Simulation summary

Task: estimate the AM05 result for CuFePt$_2$F$_{12}$ (space group #2) (-2.25% strain along the [100] axis, no transverse cell relaxation).
Answer: magnetic moment 0.31 μB/atom

Task: estimate the PBE+D3(BJ) result for a nanosheet of Sb$_4$S$_3$Te$_3$ (biaxially strained in plane by +0.5%) (remark: doubtful).
Answer: ionization potential 5.93 eV

Task: estimate the DFT-PBEsol result for Ta$_2$IrCo$_5$ (space group #38) (-3.6% biaxial strain parallel to (010), zero out-of-plane strain).
Answer: calculated band gap 0.00 eV

Task: estimate the HSE03 result for a nanosheet of AsSbSeTe$_2$.
Answer: electron affinity 4.25 eV

Task: estimate the rev-vdW-DF2 result for NbReS$_2$Se$_2$ (space group #187) (+1% axial strain in the [1$\bar{1}$00] direction).
Answer: volume 19.9 Å³/atom

Task: estimate the RPBE result for InGa$_2$Sb$_3$ (space group #156).
Answer: volume 33.3 Å³/atom

Task: estimate the DFT-PBE result for LaYTi$_2$O$_6$ (space group #123).
Answer: density 5.788 g/cm³, mean distance to the nearest neighbour 2.119 Å, lattice constant a 5.548 Å, lattice constant c 3.910 Å and mean distance from the Ti site to its 6 nearest neighbours 1.960 Å

Q: What does optB88-vdW give for Hg$_2$PF (space group #160) (under an applied pressure of 4.5 GPa)?
A: The density of states within about 0.2 eV of the Fermi level is 0.163 states/eV per atom.

Task: estimate the MS2 result for IrNiSi$_2$ (space group #31) (under +1.5% shear between [100] and [001]).
Answer: density of states within about 0.2 eV of the Fermi level 0.160 states/eV per atom

Task: estimate the PET-OMat-S (machine-learned potential) result for Ag$_3$Au$_3$GaSb (space group #160) (remark: without LO-TO splitting).
Answer: highest zone-center phonon 134 cm-1

Task: estimate the PBE0@PBE result for InAlSb2 (space group R3m).
Answer: calculated smallest direct gap 1.375 eV

Task: estimate the DFT-PBEsol result for La$_2$Pd$_2$Bi (space group #127).
Answer: bulk modulus 81 GPa

Task: estimate the DFT-PBE result for HgZnS$_2$ (space group #186).
Answer: hole mass (harmonic mean over directions) 0.157 m_e

Experimentally, MgAg (β-brass type) has a formation enthalpy of -36.9 kJ/mol (273 K).
Task: estimate the PW91 result for MgAg (space group #63) (remark: doubtful: it includes the strain energy of another functional's geometry).
Answer: formation energy -0.20 eV/atom

Task: estimate the rev-vdW-DF2 result for Ge$_4$SSe$_3$ (space group #4) (+2.4% axial strain in the [010] direction).
Answer: volume 23.1 Å³/atom

Q: What does DFT-PBE give for TaNbV$_2$Ni$_2$ (space group #38)?
A: The magnetic moment is 0.00 μB/atom.

Task: estimate the DFT-PBEsol result for YScGaN$_3$ (space group #44) (under an applied pressure of 10 GPa).
Answer: calculated smallest direct gap 1.454 eV

In the lab, unstrained GaAs0.6P0.4 (alloy, F-43m) shows a band gap of 1.91 eV (300 K).
Q: What does rev-vdW-DF2 give for Ga5P2As3 (space group R3m) (on the lattice of In5P2As3)?
A: The calculated band gap is 0.00 eV.

Experimentally, GaPO4 (P3121) has a volume of 12.74 Å³/atom (293 K, diffraction).
Task: estimate the DFT-PBE result for α-GaPO$_4$ (space group #152).
Answer: volume 13.6 Å³/atom

Q: What does PET-OMat-S (machine-learned potential) give for InB$_4$AlN$_6$ (space group #156)?
A: The formation energy is -0.52 eV/atom.

Q: What does HSE06@PBE give for InAlPAs (space group #6)?
A: The calculated band gap is 1.67 eV.

Q: What does MS2 give for MoPF (space group #187)?
A: The density of states within about 0.2 eV of the Fermi level is 0.645 states/eV per atom and the largest spin moment on one atom is 0.000 μB.

Task: estimate the DFT-PBEsol result for Sn$_2$CGe (space group #186) ((0001) biaxial strain, ε = +2%).
Answer: volume 22.5 Å³/atom

Q: What does DFT-PBEsol give for HfTiO$_4$ (space group #4) ((001) biaxial strain, ε = -1.6%)?
A: The volume is 10.3 Å³/atom.